C6H7IO3 (P21): calculated and measured properties

Volume
- lab: 11.40 Å³/atom (298 K, diffraction)
- calculated, r2SCAN+rVV10: 10.53 Å³/atom